Computed values

crystal & symmetry & case & observed & method & remark & result \\
\hline
Co2NiSi6 & I4/mmm & (100) surface, 3.8 Å film & - & PBEsol & - & density of states within about 0.2 eV of the Fermi level 0.468 states/eV per atom \\
HfZrCN & R3m & Sn substituting for Zr, 1 in 7 & - & PBE & - & lattice constant a 3.279 Å; lattice constant c 16.09 Å; mean distance from the doped site to its 6 nearest neighbours 2.353 Å; change in volume per atom 0.658 % \\
ordered Ga$_{0.5}$Al$_{0.5}$N & Pmc2$_1$, #26 & (010)-oriented surface, 16.3 Å thick film & - & PBE & - & computed band gap 2.41 eV \\
HfTa2C3 & C2/m & P substituting for C (site 1 of 2), 1 in 15 & - & PBEsol & doubtful: it includes the strain energy of another functional's geometry & substitution energy 1.68 eV \\
SnGeS$_2$Se$_2$ & Pm, #6 & 2D sheet, 1-layer slab & - & SCAN & doubtful & electron affinity 5.81 eV \\
In2SeS & R3m & - & - & PBE+D3(BJ) & - & mean electron effective mass 0.11 m_e \\
RuNiSi2 & P21 & (001) surface, 9.1 Å film & - & PET-OMat-S+D3(BJ) (machine-learned potential) & - & surface energy 2.58 J/m2 \\
ordered Zn$_{0.25}$Cd$_{0.75}$As$_2$ & C222, #21 & - & - & PBEsol & doubtful: the gap is so narrow that the bands may be inverted & mean electron effective mass 0.20 m_e \\
Ga$_2$NP & P3m1, #156 & (11$\bar{2}$0)-oriented surface, 7.0 Å thick film & - & r2SCAN & - & ionization energy 5.51 eV \\
TaZrBa$_2$O$_6$ & Fm$\bar{3}$m, #225 & scandium on the zirconium site, substitution level 1/4 & - & PET-MAD-S 1.6 (machine-learned potential) & - & substitution energy -1.72 eV \\
In3GaAs4 & R3m & Si substituting for Ga, 1 in 4 & - & PET-OMat-S (machine-learned potential) & - & substitution energy 0.97 eV \\
MoWSe4 & - & Cr substituting for W in a sheet, 12.5% Cr & - & HSE06 & doubtful & electron affinity 3.88 eV \\
beta-Ga2O3 & C2/m & (100) surface, 18.2 Å film & bulk Ga2O3 (β, C2/m): optical gap 4.7 eV (single crystal, (100) face, UV transmission) & HSE06@PBE & - & computed band gap 3.65 eV \\
gamma-gallium selenide & - & 2D sheet, 1-layer slab & GaSe (R3m): band gap 2.3 eV (film, doped, 3 layers, 77 K, Scanning tunnelling spectroscopy) & PBE0@PBE & - & computed smallest direct gap 3.699 eV \\
GeZrO$_4$ & Cmmm, #65 & (010)-oriented surface, 10.0 Å thick film & - & r2SCAN+rVV10 & doubtful: it includes the strain energy of another functional's geometry & surface energy 1.61 J/m2 \\
HfSnSSe3 & P3m1 & neutral Hf vacancy, 24-atom cell & - & r2SCAN+D3(BJ) & doubtful: the moment doesn't fit the electron count, so bands are partly filled on this k-mesh & net spin moment of the cell 0.555 μB; largest spin moment on one atom 0.124 μB \\